DFT results

When Co₃PdPt₂ (#156) is calculated with PBE, the atomic volume is 13.5 A^3/atom. When PbZnSe2 (R-3m) is calculated with PET-MAD-S 1.6 (machine-learned potential), the atomic volume is 23.7 A^3/atom. When SnSi4CGe4 (Cm) (+1.6% biaxial strain in the (001) plane) is calculated with PBEsol, the atomic volume is 20.1 A^3/atom. When KMo₃S₃ (#176) (-1% equibiaxial strain in (0001)) is calculated with PET-OMAD-S+D3(BJ) (machine-learned potential), the atomic volume is 18.4 A^3/atom. We ran LDA on ordered MoS₁.₅Te₀.₅ (#187) and found that its atomic volume is 18.7 A^3/atom. When ordered In₀.₇₅Ga₀.₂₅Se₀.₇₅S₀.₂₅ (#156) (8 GPa) is calculated with PET-OMat-S+D3(BJ) (machine-learned potential), the atomic volume is 23.1 A^3/atom. When Cl₄InLi (#166) (4 GPa) is calculated with PBEsol, the atomic volume is 20.2 A^3/atom. We ran PBE on Ru5GeSi2 (P2/m) (-2% biaxial strain in the (100) plane) and found that its atomic volume is 13.3 A^3/atom. When AgO3Ta (R3c) is measured, the volume is 12.10 Å³/atom (diffraction). When AgO₃Ta (#63) is calculated with PW91, the atomic volume is 17.7 A^3/atom. When wurtzite Si₀.₅Ge₀.₅ (#186) (+1.5% equibiaxial strain in (0001)) is calculated with GFN1-xTB (tight binding), the atomic volume is 23.7 A^3/atom. When ordered Ge₀.₁Si₀.₉ (#119) is calculated with PBEsol, the atomic volume is 20.3 A^3/atom. We ran PET-OMAD-S (machine-learned potential) on AlSn (#187) ([0001] axis strained uniaxially by -3%) and found that its atomic volume is 24.0 A^3/atom.